Formula; Space group; System; Functional; Remark; Result; experiment
ordered Bi2S1.5Te1.5; P-1, triclinic; neutral antisite S on the Te sublattice (3-fold site), 30-atom supercell; HSE06; -; "computed maximum bandgap in the neighbourhood of the Fermi energy 0.727 eV; computed energy gap between occupied and unoccupied states 0.727 eV"; undoped Bi2S1.5Te1.5 (alloy, R-3m): band gap 0.2 eV (ARPES at 10-80 K)
W2Ga5 (100) surface; P4/mbm, tetragonal; t_film = 4.5 Å; PBEsol; -; DOS near EF (about ±0.2 eV) 0.414 states/eV per atom; -
barium chloride; -; (001)-oriented slab, thickness ≈ 9 Å, I substituted for the outermost Cl; HSE06; -; computed band gap 5.46 eV; -
ordered W0.5Mo0.5C (10-10) surface; P-3m1, trigonal; t_film = 10.1 Å; PET-OMat-S (machine-learned potential); -; surface energy γ 2.20 J/m2; -
silica; P1, triclinic; neutral interstitial F, 24-atom supercell; PBE; -; "computed maximum bandgap in the neighbourhood of the Fermi energy 4.819 eV; computed energy gap between occupied and unoccupied states 0.712 eV"; undoped SiO2 (amorphous, fused silica): band gap 9.0 eV (298 K)
Ni; Fm-3m; -; PBE; -; net spin moment 0.63 Bohr magnetons per atom; saturation moment per atom 0.606 μB (extrapolated to 0 K)
Hf2Zr4C3N3 (100) surface; C2/m, monoclinic; t_film = 9.8 Å; PBE; -; WF 3.19 eV; -
Bi2InSbTe6; -; neutral Bi vacancy (site 1 of 2) in a sheet, 20-atom cell; PBEsol+D3(BJ); doubtful; "net spin magnetic moment per cell 0.001 Bohr magnetons; maximum spin magnetic moment on a single atom 0.000 Bohr magnetons"; -